CaIn$_2$ (Fd$\bar{3}$m, cubic) by PET-OMat-S (machine-learned potential) -> mean atomic volume 28.1 Å³ per atom
CoPdNi2 (P2/m) by EAM (force field) -> mean atomic volume 12.1 Å³ per atom
MnCoPdNi (Pmmm, orthorhombic) by SevenNet-l3i5 (machine-learned potential) -> mean atomic volume 12.7 Å³ per atom
Cd$_4$S$_2$TeSe (Pm, monoclinic), 2 + 2 superlattice by PET-MAD-S 1.6 (machine-learned potential) -> mean atomic volume 28.5 Å³ per atom
ordered Sn$_{0.5}$Ge$_{0.5}$S (Cm, monoclinic) by CHGNet 0.3.0 (machine-learned potential) (remark: doubtful: it relaxed to a cell whose proportions differ from the given one's by over 8%) -> mean atomic volume 24.0 Å³ per atom
palladium diarsenide (C2/c, monoclinic) by PBE -> mean atomic volume 20.7 Å³ per atom; vs experimental value: PdAs2 (Pa-3): volume 17.87 Å³/atom (diffraction)
AlW$_2$ (Fmmm, orthorhombic) by EAM (force field) (remark: doubtful: it relaxed to a cell whose proportions differ from the given one's by over 8%) -> mean atomic volume 16.7 Å³ per atom
ordered In0.25Ga0.25Al0.5P (P-4m2), 3/3 superlattice by PET-MAD-S 1.6 (machine-learned potential) -> mean atomic volume 21.7 Å³ per atom